| formula | space group | system | lab value | method | remark | result |
|---|---|---|---|---|---|---|
| delafossite CuAlO2 | R-3m | - | - | WC | - | computed largest spacing between adjacent energy levels near the Fermi level 1.977 eV; computed HOMO-LUMO gap 1.977 eV |
| Pb2SnBr2I4 | P3m1 | - | - | HSE06@PBE | - | computed largest spacing between adjacent energy levels near the Fermi level 2.679 eV; computed HOMO-LUMO gap 2.679 eV |
| corundum-type Ga2O3 | - | magnesium-on-gallium substitution, 1 in every 16 substituted | undoped Ga2O3 (α, corundum, R-3c): band gap = 5.1 eV | PBEsol+D3(BJ) | - | computed largest spacing between adjacent energy levels near the Fermi level 2.854 eV; computed HOMO-LUMO gap 0.000 eV |
| β-Si3N4 | P63/m | carbon-on-nitrogen substitution (site 2 of 2), 1 in every 24 substituted | undoped Si3N4 (amorphous): band gap = 5.0 eV (approximate value) | PBEsol+D3(BJ) | - | computed largest spacing between adjacent energy levels near the Fermi level 2.703 eV; computed HOMO-LUMO gap 0.733 eV |
| GeSi2N4 | Pm | - | - | PBEsol+D3(BJ) | - | computed largest spacing between adjacent energy levels near the Fermi level 3.694 eV; computed HOMO-LUMO gap 3.694 eV |
| Al5PAs4 | P1 | neutral As interstitial, 30-atom cell | - | hybrid DFT (HSE06) | doubtful | computed largest spacing between adjacent energy levels near the Fermi level 0.734 eV |
| Ga2PAs | R3m | - | GaP0.5As0.5 (alloy, F-43m): band gap = 2.05 eV | DFT-PBEsol | - | computed largest spacing between adjacent energy levels near the Fermi level 0.953 eV; computed HOMO-LUMO gap 0.953 eV |
| BeZnSeTe | P3m1 | - | - | HSEsol | - | computed largest spacing between adjacent energy levels near the Fermi level 2.271 eV; computed HOMO-LUMO gap 2.271 eV |
| K2PdCl4 | P4/mmm | strontium-on-potassium substitution, 1 in every 8 substituted | undoped K2PdCl4 (P4/mmm): optical gap = 1.83 eV (single crystal, 8 K, optical absorption) | DFT (r2SCAN) | - | computed largest spacing between adjacent energy levels near the Fermi level 2.017 eV; computed HOMO-LUMO gap 0.000 eV |
| zinc-blende AlP | F-43m | - | band gap = 2.45 eV (zincblende, 298 K, indirect) | DFT (r2SCAN) | - | computed largest spacing between adjacent energy levels near the Fermi level 1.921 eV; computed HOMO-LUMO gap 1.921 eV |
| GaP | - | selenium-on-phosphorus substitution, doped with 6.25% selenium | GaP (F-43m): band gap = 2.25 eV (p-type) | MS2 | - | computed largest spacing between adjacent energy levels near the Fermi level 1.749 eV; computed HOMO-LUMO gap 0.000 eV |
| HfGeSi2O8 | C2 | - | - | BLYP | - | computed largest spacing between adjacent energy levels near the Fermi level 2.347 eV; computed HOMO-LUMO gap 2.347 eV |
| geikielite (MgTiO3) | R-3 | niobium-on-titanium substitution, doped with 25% niobium | undoped MgTiO3 (geikielite, R-3): band gap = 3.7 eV | DFT (LDA) | - | computed largest spacing between adjacent energy levels near the Fermi level 3.283 eV; computed HOMO-LUMO gap 0.000 eV |
| SnSi3C4 | P3m1 | gallium-on-tin substitution, +1.5% biaxial strain in the (0001) plane (indexed on the ordered cell), 1 in 4 | - | DFT-PBE | - | computed largest spacing between adjacent energy levels near the Fermi level 1.300 eV; computed HOMO-LUMO gap 0.000 eV |
| CdZnTe2 | R3m | neutral zinc-site vacancy, 28-atom host supercell | - | PBEsol+D3(BJ) | - | computed largest spacing between adjacent energy levels near the Fermi level 0.919 eV; computed HOMO-LUMO gap 0.000 eV |
| W2SSe3 | Pmn21 | neutral S-on-W antisite (next to 6 Se), 24-atom cell | - | GFN1-xTB (tight binding) | - | computed largest spacing between adjacent energy levels near the Fermi level 0.268 eV; computed HOMO-LUMO gap 0.000 eV |